First-principles data

PBEsol predicts that cubic MoNa2O4 has a softest optical mode frequency at q = 0 (negative if unstable) of 112.8 cm^-1, a mean electronic dielectric constant ε_∞ of 2.935, a mean long-wavelength refractive index of 1.713 and a birefringence n_∥ − n_⊥ relative to the optic axis of 0.000. Experimentally, it has a refractive index of 1.714 (powder, at 589 nm, grain immersion).

PBEsol gives tetragonal Fe2ZnSr3O6 (P4/mmm) a mass density of 5.663 g cm⁻³, a mean nearest-neighbor separation of 2.112 Å, a lattice constant a of 3.914 Å, a c of 10.26 Å and a mean distance between the zinc site and the 4 closest atoms of 1.957 Å.

PBE predicts that CdZnSeTe (Pm) (-1% biaxial strain in the (001) plane) has a calculated bandgap energy of 0.6 eV.

PET-OMat-S (machine-learned potential) predicts that rhombohedral Ru3Ta3Nb2 (R-3m) (at 12 GPa) has a cell volume per atom of 16 Å^3/atom.